DFT results

formula, symmetry, system, measured, functional, bulk modulus B [GPa]
Al2AsSb, R3m, -, -, optB88-vdW, 56
LiBeP, "P4/nmm, No. 129", -, -, PBE, 63
Cd₃ZnS₃Se, "R3m, No. 160", -, -, PBE, 55
β1-K₂ThF₆, -, -, -, r2SCAN, 50
TiMo, "Pm-3m, No. 221", -, -, WC, 185
SnSi₃, "R-3m, No. 166", -, -, LDA, 79
CoPtNi₂, "C2/m, No. 12", -, -, EAM (force field), 200
GaAl₂BN₄, "P3m1, No. 156", -, -, PBE, 207
MgTiO3, Pm-3m, -, "MgTiO3 (R-3): bulk modulus 161 GPa (single crystal, high-pressure single-crystal X-ray diffraction)", PBEsol, 194
ZnSnO₃, "Cm, No. 8", -, -, MACE-MPA-0 (machine-learned potential), 98
B2 MgY, Pm-3m, started as CsCl type, bulk modulus 42 GPa (Voigt average from measured stiffnesses), MEAM (force field), 45
AlN, "P-6m2, No. 187", -, "AlN (wurtzite, P63mc): bulk modulus 207.9 GPa", vdW-DF-C09, 120
Mn2Fe4CdGe, R-3m, -, -, MACE-MPA-0 (machine-learned potential), 136
BaWO₃, "Pm-3m, No. 221", -, -, r2SCAN, 206
HfZrCl₄F₄, "P2, No. 3", -, -, LDA, 27
Hg₃S₂Se, "P3m1, No. 156", -, -, Stillinger-Weber (force field), 62